AlB2-type LuB2 [P6/mmm] by HSE06 → a 3.231 angstrom, c lattice constant 3.734 angstrom [expt.: a = 3.246, c = 3.704 Å (hexagonal)]
CsCl-type TmZn by rVV10 → a 3.529 angstrom [expt.: a = 3.516 Å (CsCl type, 298 K)]
Ca12Al14O33 [I-4] by r²SCANh → a 11.979 angstrom, c lattice constant 11.882 angstrom
D022 TiAl3 [I4/mmm] by LDA → a 3.779 angstrom, c lattice constant 8.484 angstrom [expt.: a = 3.849 Å (tetragonal)]
trigonal EuZn2P2 (europium zinc phosphide) [P-3m1] by AM05 → a 4.020 angstrom, c lattice constant 6.719 angstrom [expt.: a = 4.085, c = 7.002 Å (trigonal anti-La2O3 (CaAl2Si2) type, single crystal, 213 K, single-crystal X-ray diffraction)]
cubic CaZrO3 by PBEsol → a 4.098 angstrom [expt.: a = 4.02 Å (diffraction)]
wurtzite BeO [P63mc] by PBEsol → a 2.693 angstrom, c lattice constant 4.373 angstrom [expt.: a = 2.7 Å (hP4)]
CsCl-type CsI by BEEF-vdW → a 4.731 angstrom [expt.: a = 4.571 Å (CsCl type)]